[HLE17] GaAlBAs3 (space group No. 8): harmonic mean of the directional hole effective masses = 0.195 mₑ
[vdW-DF-C09] Bi2SeSCl2 (space group No. 26) (remark: doubtful: it relaxed to a cell whose proportions differ from the given one's by over 8%): harmonic mean of the directional hole effective masses = 0.734 mₑ, excess enthalpy over a mechanical mixture of Pnma BiSCl and Pnma BiSeCl = 8.581 meV atom⁻¹
[DFT-PBEsol] Rb2Li2SiO4 (space group P-1) (remark: doubtful: two programs disagree under PBEsol): harmonic mean of the directional hole effective masses = 4.135 mₑ
[DFT-r2SCAN] Mg3SnSTeSe2 (space group No. 8): harmonic mean of the directional hole effective masses = 0.432 mₑ, optical transition energy (median) = 4.343 eV, excess enthalpy over a mechanical mixture of Cm Mg3SnSSe3 and Cm Mg3SnSTe3 = 12.71 meV atom⁻¹
[DFT-HSE06] Sc2AlN3 (space group No. 139): harmonic mean of the directional hole effective masses = 0.351 mₑ, G_VRH = 174.1 GPa, Young's modulus (Voigt–Reuss–Hill average) = 414.3 GPa, C11 = 466.5 GPa, C12 = 55.97 GPa, C13 = 137.4 GPa
[DFT-PBEsol] Mg2Hg2Zn3CdS8 (space group No. 6) (remark: doubtful: it relaxed to a cell whose proportions differ from the given one's by over 8%): harmonic mean of the directional hole effective masses = 0.424 mₑ, excess enthalpy over a mechanical mixture of R3m MgHgZn2S4 and R3m MgHgCd2S4 = 2.203 meV atom⁻¹
[DFT-r2SCAN] Cu2InAlTe4 (space group No. 82): harmonic mean of the directional hole effective masses = 0.227 mₑ
[r2SCAN+D3(BJ)] ZrSe2 (space group No. 186), freestanding sheet, layer count 1: harmonic mean of the directional hole effective masses = 0.200 mₑ
[DFT-r2SCAN] GaB2P3 (space group No. 44): harmonic mean of the directional hole effective masses = 0.270 mₑ
[DFT-PBEsol] Sr2PbF6 (space group Immm): harmonic mean of the directional hole effective masses = 3.055 mₑ, G_VRH = 30.06 GPa, Young's modulus (Voigt–Reuss–Hill average) = 79.45 GPa, maximum phonon frequency at Γ (simulation cell) = 328.1 cm^-1, Poisson's ratio (Voigt–Reuss–Hill average) = 0.322, longitudinal sound speed in the polycrystalline material = 4.512 km/s
[rVV10] Re2STe3 (space group No. 2), freestanding sheet, 2 ML: harmonic mean of the directional hole effective masses = 1.702 mₑ
[DFT-PBEsol] Si2GeC3 (space group Cm): harmonic mean of the directional hole effective masses = 0.619 mₑ, excess enthalpy over a mechanical mixture of P63mc SiC and P63mc GeC = 6.463 meV atom⁻¹
[vdW-DF2] NaAuBr2 (space group No. 166) (remark: doubtful): harmonic mean of the directional hole effective masses = 1.600 mₑ
[r2SCAN+rVV10] La2OSe2 (space group Cmc21) (remark: doubtful): harmonic mean of the directional hole effective masses = 1.127 mₑ
[DFT-PBEsol] scheelite-type CaMoO4 (space group No. 88) (remark: doubtful): harmonic mean of the directional hole effective masses = 2.107 mₑ
[r2SCAN+rVV10] BaFeO6I (space group No. 149) (remark: not the ground state; doubtful): harmonic mean of the directional hole effective masses = 4.339 mₑ
[DFT (LDA)] Cs2PbF2Cl2 (space group I4/mmm): harmonic mean of the directional hole effective masses = 0.674 mₑ
[DFT-r2SCAN] BeZn3S4 (space group No. 215): harmonic mean of the directional hole effective masses = 0.478 mₑ, G_VRH = 41.76 GPa, Young's modulus (Voigt–Reuss–Hill average) = 107.3 GPa, C11 = 118.7 GPa, C12 = 64.97 GPa, C44 = 56.16 GPa
[r2SCAN+D3(BJ)-ATM] Ba2In2O5 (space group No. 12) (remark: doubtful): harmonic mean of the directional hole effective masses = 1.536 mₑ
[vdW-DF-cx] BaSrTi2O6 (space group P4mm) (remark: doubtful): harmonic mean of the directional hole effective masses = 1.175 mₑ
[r2SCAN+D3(BJ)] HgSe (space group No. 62): harmonic mean of the directional hole effective masses = 0.637 mₑ, G_VRH = 9.54 GPa, Young's modulus (Voigt–Reuss–Hill average) = 24.96 GPa, Poisson's ratio (Voigt–Reuss–Hill average) = 0.308; vs observed: HgSe (F-43m): shear modulus 14.8 GPa (isotropic average of measured elastic constants), Poisson's ratio 0.361 (isotropic average of measured elastic constants); HgSe (zinc blende, F-43m): hole mass 0.78 m_e (single value)
[GLLB-SC] Pb2CN2BrCl (space group No. 8): harmonic mean of the directional hole effective masses = 0.713 mₑ
[DFT-r2SCAN] SiO2 (space group No. 1) (remark: doubtful): harmonic mean of the directional hole effective masses = 4.684 mₑ
[DFT-PBEsol] Mg2Zn2Te3Se (space group No. 6): harmonic mean of the directional hole effective masses = 0.371 mₑ, excess enthalpy over a mechanical mixture of Pm MgZnTe2 and Pm MgZnSe2 = 6.038 meV atom⁻¹